Calculated properties

monoclinic Ga$_9$InAl$_2$N$_{12}$ in Cm, #8 was studied in GFN1-xTB (tight binding), where its longitudinal wave velocity of the polycrystalline aggregate equals 5.571 km/s, its v$_t$ (polycrystal) equals 3.093 km/s and its θ$_D$^el equals 434.4 K.
Within PET-OMat-S+D3(BJ) (machine-learned potential), In4AlGaP3As3 in Cm is found to have a longitudinal wave velocity of the polycrystalline aggregate of 4.654 km/s, a v$_t$ (polycrystal) of 2.538 km/s and a θ$_D$^el of 287.9 K.
Within WC, galena (PbS) in Fm-3m is found to have a longitudinal wave velocity of the polycrystalline aggregate of 3.671 km/s, a v$_t$ (polycrystal) of 2.058 km/s and a θ$_D$^el of 229.5 K. Experimentally, it has a longitudinal speed of sound of 3460 m/s (NaCl type), a transverse speed of sound of 1900 m/s (300 K, ultrasonic pulse-echo) and a Debye temperature of 227 K (cubic, single crystal).
cubic ScLu$_3$S$_4$ in Pm$\bar{3}$m, #221 was studied in PBE, where its longitudinal wave velocity of the polycrystalline aggregate equals 4.622 km/s, its v$_t$ (polycrystal) equals 2.454 km/s and its θ$_D$^el equals 305.2 K.
monoclinic GaAl$_2$In$_3$P$_3$As$_3$ in Cm, #8 was studied in PBEsol, where its longitudinal wave velocity of the polycrystalline aggregate equals 5.075 km/s, its v$_t$ (polycrystal) equals 2.808 km/s and its θ$_D$^el equals 322.6 K.
Within PBE, rock-salt silver chloride is found to have a longitudinal wave velocity of the polycrystalline aggregate of 3.080 km/s, a v$_t$ (polycrystal) of 1.119 km/s and a θ$_D$^el of 135.1 K. As measured, AgCl (Fm-3m) has a longitudinal speed of sound of 3.132 km/s (rock salt, 293 K, Hill average of single-crystal constants, ultrasonic pulse), a transverse speed of sound of 1.206 km/s (rock salt, 300 K, Hill average of single-crystal constants, ultrasonic pulse) and a Debye temperature of 183 K.
Within PET-MAD-S 1.6+D3(BJ) (machine-learned potential), monoclinic GaAl$_2$B$_3$P$_6$ in Cm, #8 is found to have a longitudinal wave velocity of the polycrystalline aggregate of 8.254 km/s, a v$_t$ (polycrystal) of 5.057 km/s and a θ$_D$^el of 664.9 K.
orthorhombic Al$_4$PAs$_2$Sb in Pmm2, #25 was studied in PBE, where its longitudinal wave velocity of the polycrystalline aggregate equals 5.750 km/s, its v$_t$ (polycrystal) equals 3.298 km/s and its θ$_D$^el equals 376.4 K.
Within PET-OMat-S (machine-learned potential), monoclinic AlGa$_2$BN$_2$P$_2$ in Pm, #6 is found to have a longitudinal wave velocity of the polycrystalline aggregate of 7.569 km/s, a v$_t$ (polycrystal) of 4.469 km/s and a θ$_D$^el of 614.5 K.
Within LDA, tetragonal Na$_2$SbPN$_4$ in I$\bar{4}$, #82 is found to have a longitudinal wave velocity of the polycrystalline aggregate of 6.239 km/s, a v$_t$ (polycrystal) of 3.453 km/s and a θ$_D$^el of 490.8 K.
Within PBEsol, orthorhombic Al$_6$AsP$_2$Sb$_3$ in Pmm2, #25 is found to have a longitudinal wave velocity of the polycrystalline aggregate of 5.504 km/s, a v$_t$ (polycrystal) of 3.080 km/s and a θ$_D$^el of 349.2 K.
Within MACE-MPA-0 (machine-learned potential), diamond cubic Si in Fd-3m is found to have a longitudinal wave velocity of the polycrystalline aggregate of 8.156 km/s, a v$_t$ (polycrystal) of 4.639 km/s and a θ$_D$^el of 561.7 K. As measured, it has a longitudinal speed of sound of 8433 m/s (diamond structure), a transverse speed of sound of 5.84 km/s and a Debye temperature of 640 K.
cubic ordered KBr$_{0.25}$Cl$_{0.75}$ in Im$\bar{3}$m, #229 was studied in PBE, where its longitudinal wave velocity of the polycrystalline aggregate equals 3.593 km/s, its v$_t$ (polycrystal) equals 1.958 km/s and its θ$_D$^el equals 210.3 K.
Within PET-OMat-S (machine-learned potential), cubic indium phosphide in F$\bar{4}$3m, #216 is found to have a longitudinal wave velocity of the polycrystalline aggregate of 4.653 km/s, a v$_t$ (polycrystal) of 2.590 km/s and a θ$_D$^el of 288.2 K. When it is measured, the longitudinal speed of sound is 5.13 km/s, the transverse speed of sound is 3.1 km/s (zincblende, 300 K) and the Debye temperature is 321 K (zincblende, 0 K).
Sn3SiC4 in P-43m was studied in PET-OMat-S (machine-learned potential), where its longitudinal wave velocity of the polycrystalline aggregate equals 6.727 km/s, its v$_t$ (polycrystal) equals 4.055 km/s and its θ$_D$^el equals 544.8 K.
Within PBEsol, monoclinic ZnMg$_2$CdO$_4$ in Pm, #6 is found to have a longitudinal wave velocity of the polycrystalline aggregate of 5.987 km/s, a v$_t$ (polycrystal) of 2.743 km/s and a θ$_D$^el of 392.7 K.
triclinic Ga$_4$Al$_2$P$_3$As$_3$ in P1, #1 was studied in GFN1-xTB (tight binding), where its longitudinal wave velocity of the polycrystalline aggregate equals 5.055 km/s, its v$_t$ (polycrystal) equals 2.819 km/s and its θ$_D$^el equals 330.8 K.
Within PET-OMat-S (machine-learned potential), GaBSbP in I212121 is found to have a longitudinal wave velocity of the polycrystalline aggregate of 5.558 km/s, a v$_t$ (polycrystal) of 3.237 km/s and a θ$_D$^el of 398.4 K.
Within r2SCAN, rock-salt CdS in Fm-3m is found to have a longitudinal wave velocity of the polycrystalline aggregate of 4.761 km/s, a v$_t$ (polycrystal) of 2.558 km/s and a θ$_D$^el of 311.9 K. In experiments on CdS (hexagonal, class 6mm, P63mc), the transverse speed of sound is 1800 m/s (piezoelectrically stiffened shear mode v4D). In experiments on CdS (hexagonal, point group 6mm, P63mc), the longitudinal speed of sound is 4500 m/s (single crystal, extensional mode). In experiments on CdS (wurtzite, P63mc), the Debye temperature is 219 K (0 K).
Within PET-MAD-S 1.6 (machine-learned potential), rock-salt SnSe in Fm-3m is found to have a longitudinal wave velocity of the polycrystalline aggregate of 3.769 km/s, a v$_t$ (polycrystal) of 2.082 km/s and a θ$_D$^el of 229.1 K. When SnSe (Pnma) is measured, the transverse speed of sound is 1250 m/s (ultrasonic pulse echo). When SnSe (orthorhombic, Pnma) is measured, the Debye temperature is 210 K (80 K). When SnSe (α, Pnma) is measured, the longitudinal speed of sound is 2717 m/s.
Within PBE, K2S in Fm-3m is found to have a longitudinal wave velocity of the polycrystalline aggregate of 4.209 km/s, a v$_t$ (polycrystal) of 2.340 km/s and a θ$_D$^el of 237.9 K.
Within PET-OMAD-S (machine-learned potential), cubic ordered AlAs$_{0.75}$P$_{0.25}$ in P$\bar{4}$3m, #215 is found to have a longitudinal wave velocity of the polycrystalline aggregate of 5.959 km/s, a v$_t$ (polycrystal) of 3.314 km/s and a θ$_D$^el of 390.6 K.
orthorhombic SnHf$_2$GeO$_8$ in Immm, #71 was studied in LDA, where its longitudinal wave velocity of the polycrystalline aggregate equals 6.709 km/s, its v$_t$ (polycrystal) equals 3.565 km/s and its θ$_D$^el equals 527.8 K.
trigonal Cd$_6$S$_3$TeSe$_2$ in P31m, #157 was studied in PBE, where its longitudinal wave velocity of the polycrystalline aggregate equals 3.620 km/s, its v$_t$ (polycrystal) equals 1.737 km/s and its θ$_D$^el equals 189.6 K.
monoclinic Al$_6$PSb$_3$As$_2$ in Pm, #6 was studied in PET-OMat-S (machine-learned potential), where its longitudinal wave velocity of the polycrystalline aggregate equals 5.239 km/s, its v$_t$ (polycrystal) equals 2.975 km/s and its θ$_D$^el equals 331.4 K.
Within PBEsol, trigonal NiCoFe in P3m1, #156 is found to have a longitudinal wave velocity of the polycrystalline aggregate of 5.687 km/s, a v$_t$ (polycrystal) of 2.681 km/s and a θ$_D$^el of 408.2 K.
Al4PN3 in P-43m was studied in PBEsol, where its longitudinal wave velocity of the polycrystalline aggregate equals 9.430 km/s, its v$_t$ (polycrystal) equals 5.245 km/s and its θ$_D$^el equals 747.0 K.
Within RPBE, L10 NiPd in P4/mmm, #123 is found to have a longitudinal wave velocity of the polycrystalline aggregate of 4.926 km/s, a v$_t$ (polycrystal) of 2.532 km/s and a θ$_D$^el of 353.3 K.
Within PBEsol, trigonal PbSnMgBr$_6$ in P312, #149 is found to have a longitudinal wave velocity of the polycrystalline aggregate of 3.101 km/s, a v$_t$ (polycrystal) of 1.496 km/s and a θ$_D$^el of 159.2 K.
Within EAM (force field), face-centered cubic aluminum is found to have a longitudinal wave velocity of the polycrystalline aggregate of 6.734 km/s, a v$_t$ (polycrystal) of 3.434 km/s and a θ$_D$^el of 451.0 K. Measurements on Al (Fm-3m) find a longitudinal speed of sound of 6300 m/s, or 6.3 km/s (typical value), a transverse speed of sound of 3.04 km/s (polycrystal, 295 K) and a Debye temperature of 428 K (compiled low-temperature limit).
Within PET-OMat-S (machine-learned potential), Al5GaPAs2Sb3 in Pm is found to have a longitudinal wave velocity of the polycrystalline aggregate of 5.077 km/s, a v$_t$ (polycrystal) of 2.925 km/s and a θ$_D$^el of 325.5 K.
zinc-blende aluminum arsenide in F$\bar{4}$3m, #216 was studied in GFN1-xTB (tight binding), where its longitudinal wave velocity of the polycrystalline aggregate equals 5.161 km/s, its v$_t$ (polycrystal) equals 2.655 km/s and its θ$_D$^el equals 317.3 K. In the lab, it shows a longitudinal speed of sound of 5.7 km/s (approximate, derived from GaAs/AlAs superlattice line frequencies with elastic model, along growth axis, Raman folded acoustic phonons) and a Debye temperature of 417 K (sphalerite).